GaNaAs [C2/m, #12] by hybrid DFT (HSE06) => calculated smallest direct gap 0.945 eV
tetragonal STO by RPA@r2SCAN => E_form -3.40 eV per atom [observed: SrTiO3 (cubic, Pm-3m): formation enthalpy -1684 kJ/mol]
Ga7NP6 [R3m] by DFT (r2SCAN) => lattice parameter a 3.774 Å, unit cell dimension c 64.56 Å, density ρ 4.303 g/cm^3, mean nearest-neighbor separation 2.269 Å
Pt₂Ir [P-3m1, #164] by hybrid DFT (HSE06) => calculated electronic band gap 0.00 eV
Ga2AlTe3 [C2/m], +1.2% uniaxial strain along [010] by PET-OMat-S+D3(BJ) (machine-learned potential) => lowest Γ-point phonon frequency excluding acoustic modes (imaginary reported as negative) 38.14 1/cm
VZnN₂ [R-3m, #166] by hybrid DFT (HSE06) => density of states N(E) averaged over approximately E_F ± 0.2 eV 0.463 states/eV per atom, Fermi velocity averaged over the Fermi surface 3.838 10⁵ m/s
Ru2Al [P-3m1], on the lattice of Cu2Al by DFT (r2SCAN) => total magnetic moment per atom 0.35 μB/atom
PbMnO₃ [R-3, #148] by DFT-PBEsol => total magnetic moment per atom 0.00 μB/atom
Pd4Cu3 [R3] by rMS-RPBEl => calculated electronic band gap 0.00 eV
KAu [Fm-3m] by optPBE-vdW => average volume per atom 38.8 Å³/atom
β-CdP2 [P43212] by hybrid DFT (HSE06) => average volume per atom 23.4 Å³/atom [observed: volume 23.04 Å³/atom (diffraction)]
TaNb₃AsBi₃ [Pmm2, #25], +1.2% uniaxial deformation along [010] by DFT (r2SCAN) => lowest Γ-point phonon frequency excluding acoustic modes (imaginary reported as negative) 41.99 1/cm
Mn2Bi [P4/nmm] by TASK (remark: not the ground state) => density of states N(E) averaged over approximately E_F ± 0.2 eV 0.616 states/eV per atom, spin polarization P close to the Fermi level -50.76 %, maximum local spin moment 4.267 μ_B
PdHfGe [P-6m2, #187] by DFT-PBEsol => average volume per atom 16.5 Å³/atom
VMoTe₄ [P-6m2, #187], uniaxially strained by -4.5% along [1-100], zero transverse strain by r2SCAN+rVV10 (remark: doubtful: the gap is so narrow that the bands may be crossed or inverted) => calculated electronic band gap 0.12 eV
ZrHfN₂ [R-3m, #166] by DFT (r2SCAN) => density ρ 10.44 g/cm^3, mean nearest-neighbor separation 2.262 Å, lattice parameter a 3.218 Å, unit cell dimension c 15.83 Å, shortest interatomic distance involving Zr 2.314 Å
LiCo2GaS4 [I-42m] by hybrid DFT (HSE06) => calculated smallest direct gap 3.559 eV, maximum local spin moment 2.560 μ_B
Zn₄Cd₂SeS₅ [P1, #1], +1% uniaxial deformation along [001] by DD-RSH-CAM => calculated smallest direct gap 3.212 eV
Ba₄SiGeO₈ [Pmn2₁, #31] by r2SCAN+rVV10 => electron effective mass 0.48 m_e
Cd2Hg3S5 [R3m] by HISS => calculated electronic band gap 1.35 eV
Sn₂Sc₆O [Fm-3m, #225] by DFT (LDA) => density of states N(E) averaged over approximately E_F ± 0.2 eV 1.214 states/eV per atom
Al₄Si [I4/m, #87] by HISS => density of states N(E) averaged over approximately E_F ± 0.2 eV 0.351 states/eV per atom
HfNbSe4 [P2/m] by PBEsol+DMFT => maximum dynamically screened moment of a d shell in the paramagnetic state 0.237 μ_B, max. d-shell μ_inst 1.707 μ_B, effective mass enhancement 1.133
BaPd2Ga [R-3m] by DFT-PBEsol => bulk resistivity at room temperature 27.1 μΩ-cm